## Al4 Ga1 In1 P6 (P3m1, trigonal)
DFT-PBE results
calculated band gap: 1.22 eV

## Al1 O3 Y1 (R3m, rhombohedral)
TPSS results
average volume per atom: 10.1 A^3/atom
expt.: Al1 O3 Y1 (P63/mmc): volume 12.34 Å³/atom (diffraction)

## Al2 Co3 Hf1 (P6/mmm, hexagonal)
DFT-PBE results
average volume per atom: 13.7 A^3/atom

## Ge2 Pd2 Pt1 Zr1 (P2/m, monoclinic)
PET-OMAD-S (machine-learned potential) results
average volume per atom: 16.0 A^3/atom

## N4 Nb1 Ta2 Ti1 (R3m, rhombohedral)
r²SCAN+SOC results
remark: doubtful: it includes the strain energy of another functional's geometry
formation energy from the elements: -1.26 eV atom⁻¹

## Al1 Mg1 (P4/mmm, tetragonal)
MS2 results
remark: doubtful
total-energy difference E − E(ordered R3̄m): -17.45 meV/atom

## ordered ZnS₀.₅Te₀.₅ (P4̄m2, tetragonal), -2.25% (110) biaxial strain
PET-OMAD-S (machine-learned potential) results
remark: without LO-TO splitting
highest phonon wavenumber at q = 0 (without LO–TO splitting): 273 cm^-1

## Ba3Sn2O7 (I4/mmm)
MACE-MPA-0+D3(BJ) (machine-learned potential) results
formation energy from the elements: -2.54 eV atom⁻¹

## O2 S1 Sc2 (P6₃/mmc, hexagonal), uniaxial strain ε = +1.5% along [11̄00]
HSEsol results
calculated band gap: 3.15 eV

## ordered Ge₁.₅Si₁.₅N₄ (Pm, monoclinic)
PBE+D3 results
calculated lowest direct band-gap energy E_dir: 3.602 eV

## Co1 Cu1 (R3̄m, rhombohedral)
AM05 results
DOS within ~0.2 eV of EF: 1.000 states/eV per atom
average band velocity magnitude at EF: 3.409 10⁵ m/s
spin polarization around the Fermi energy: -64.94 %
largest local magnetic moment (spin contribution): 1.576 μB

## In3 La1 (Pm3̄m, cubic)
DFT-PBEsol results
remark: doubtful
average band velocity magnitude at EF: 5.820 10⁵ m/s

## Co1 Cu1 In1 (P6₃/mmc, hexagonal)
MACE-MPA-0 (machine-learned potential) results
G_Hill: 36.39 GPa
isotropic Young's modulus in the Voigt–Reuss–Hill (VRH) scheme: 99.31 GPa
elastic constant C11: 182.6 GPa
elastic constant C12: 136.4 GPa
elastic constant C13: 56.27 GPa
elastic constant C33: 238.3 GPa

## N6 Nb1 Ta5 (Cm, monoclinic)
PET-MAD-S 1.6 (machine-learned potential) results
B0: 273 GPa

## hexagonal La₂O₃ (P3̄m1, trigonal), -1.5% (0001) biaxial strain
PET-OMat-S+D3(BJ) (machine-learned potential) results
average volume per atom: 16.0 A^3/atom
expt.: unstrained La2O3 (Ia-3): volume 18.62 Å³/atom (diffraction)

## Cd1 Mn3 Te4 (R3m, rhombohedral), +2.4% (0001) biaxial strain
DFT-PBE results
strain component in the direction normal to (0001): -2.174 %

## Mg2SSe (P-4m2), +0.8% uniaxial strain along [001]
DFT-PBEsol results
calculated band gap: 2.69 eV

## Cd1 Hg1 S4 Zn2 (P3m1, trigonal), -2% (0001) biaxial strain
Stillinger-Weber (force field) results
average volume per atom: 21.7 A^3/atom

## Pt3NiGe2Si2 (Pm), +3.6% uniaxial strain along [010]
DFT-PBE results
remark: doubtful
strain energy: 7.882 meV/atom

## Bi2 Te3, two-dimensional (2D) nanosheet, biaxial strain ε∥ = +1%
PBE0@PBE results
electron affinity χ: 4.09 eV

## NiAs-type MoN, +1.5% (0001) biaxial strain
DFT-PBEsol results
average volume per atom: 10.0 A^3/atom
expt.: unstrained MoN (P63mc): volume 10.01 Å³/atom (diffraction)

## CoNiSi2 (P21), -1.2% uniaxial strain along [100]
DFT-PBE results
DOS within ~0.2 eV of EF: 0.401 states/eV per atom

## ordered Sn₀.₂₅Si₀.₂₅Ge₀.₅ (P3m1, trigonal)
DFT (LDA) results
DOS within ~0.2 eV of EF: 0.063 states/eV per atom

## Au2 Cu1 In1 Sn4 (P2/m, monoclinic)
rev-vdW-DF2 results
average volume per atom: 24.6 A^3/atom